Computed values

formula; space group; experiment; theory; V/N [Å3/atom]
pyrochlore In2Mn2O7; -; -; r2SCAN meta-GGA; 10.4
trimolybdenum silicide (Mo3Si); P42/nbc, #133; Mo3Si (Pm-3n): volume = 14.61 Å³/atom (diffraction); r2SCAN meta-GGA; 14.9